DFT results

SnSi2O6 in C2 (-0.8% biaxial strain in the (001) plane) was studied in revTPSS, where its mean atomic volume equals 14.2 Å³ per atom. monoclinic Cu2MnGeO4 in Pc, #7 was studied in PBE+U, where its mean atomic volume equals 14.2 Å³ per atom. orthorhombic Y3Ru in Pnma, #62 (-1% equibiaxial strain in (001)) was studied in PET-MAD-S 1.6 (machine-learned potential), where its mean atomic volume equals 26.6 Å³ per atom. In experiments on unstrained Mg3B2O6 (Pnnm), the volume is 9.29 Å³/atom (diffraction). Within PET-MAD-S 1.6 (machine-learned potential), kotoite (Mg3B2O6) (-0.75% equibiaxial strain in (010)) is found to have a mean atomic volume of 9.2 Å³ per atom. 4H-GeC in P63mc (started as P63mc (form 2)) was studied in PET-MAD-S 1.6+D3(BJ) (machine-learned potential), where its mean atomic volume equals 11.8 Å³ per atom. hexagonal TiMoGe2 in P-6m2, #187 (+0.8% equibiaxial strain in (0001)) was studied in SevenNet-l3i5 (machine-learned potential), where its mean atomic volume equals 16.4 Å³ per atom. In the lab, HfSiO4 (I41/amd) shows a volume of 10.73 Å³/atom (diffraction). Within r2SCAN+D3(BJ)-ATM, hexagonal HfSiO4 in P-6m2, #187 is found to have a mean atomic volume of 22.9 Å³ per atom. Experimentally, CoFe (Pm-3m) has a volume of 11.66 Å³/atom (diffraction). rhombohedral CoFe in R-3m, #166 was studied in EAM (force field), where its mean atomic volume equals 11.3 Å³ per atom. Within PET-MAD-S 1.6+D3(BJ) (machine-learned potential), cubic Na2TaNbO6 in Fm-3m, #225 (under an applied pressure of 12 GPa) is found to have a mean atomic volume of 11.6 Å³ per atom. CuFeRh2F12 in P-1 was studied in DFT (PBE), where its mean atomic volume equals 12.9 Å³ per atom. monoclinic Nb2AsP in Cm, #8 (under uniaxial strain of +2% in the [001] direction) was studied in PET-OMat-S (machine-learned potential), where its mean atomic volume equals 17.1 Å³ per atom. Within PET-MAD-S 1.6 (machine-learned potential), tetragonal NiWNb2Mo4 in P4/mmm, #123 (+1% equibiaxial strain in (001)) is found to have a mean atomic volume of 15.8 Å³ per atom.